Computed values

1. BaCuScS3 (Cmcm): hybrid DFT (HSE06) calculated band gap 1.7 eV; vs lab value: band gap 2.06 eV (powder, diffuse reflection spectroscopy)
2. Ge3Se4 (C2/m): hybrid DFT (HSE06) calculated band gap 0.0 eV